Calculated properties

We ran HSE06 on monoclinic Ga3BN4 in #8 and found that its atomic volume is 10 A^3/atom. When trigonal Sc2Pd3Sn in #164 is calculated with r2SCAN, the atomic volume is 18 A^3/atom. When tetragonal OsBe15Sn16As32 in #81 is calculated with r2SCAN, the atomic volume is 22 A^3/atom. When Mo2O3 in R-3c is calculated with r2SCANh, the atomic volume is 11 A^3/atom. When tetragonal Rb2MnV2O7 in #136 is calculated with r2SCAN+U, the atomic volume is 18 A^3/atom. As measured, Y2MgCu2 (P4/mbm) has a volume of 21.76 Å³/atom (diffraction). When tetragonal Y2MgCu2 in #127 is calculated with r2SCAN, the atomic volume is 22 A^3/atom. When monoclinic Ag16Cd7FeSi8O32 in #5 is calculated with r2SCAN, the atomic volume is 13 A^3/atom. When cubic Ir2BeGa in #225 is calculated with r2SCAN, the atomic volume is 12 A^3/atom. We ran PBEsol on trigonal YMgNi2Si2 in #164 and found that its atomic volume is 15 A^3/atom. When rhombohedral Bi2SiS4 in #166 is calculated with HSE06+D3, the atomic volume is 22 A^3/atom. We ran r2SCAN on monoclinic Ca3Al8ZrO16 in #8 (no spin) and found that its atomic volume is 10 A^3/atom. When PdCu (Pm-3m) is measured, the volume is 13.34 Å³/atom (diffraction). We ran r2SCAN on B2 PdCu in #221 and found that its atomic volume is 13 A^3/atom. We ran r2SCAN+U on rhombohedral NaMgFe(SO4)3 in #161 and found that its atomic volume is 13 A^3/atom. Experimentally, CsYCdSe3 (Cmcm) has a volume of 30.91 Å³/atom (153 K, diffraction). When orthorhombic CsYCdSe3 in #63 is calculated with r2SCAN, the atomic volume is 32 A^3/atom. When triclinic Sr7Pa4HfF44 in #1 is calculated with r2SCAN, the atomic volume is 16 A^3/atom. When Ni2GaO4 in Fd-3m is calculated with PBEsol, the atomic volume is 10 A^3/atom.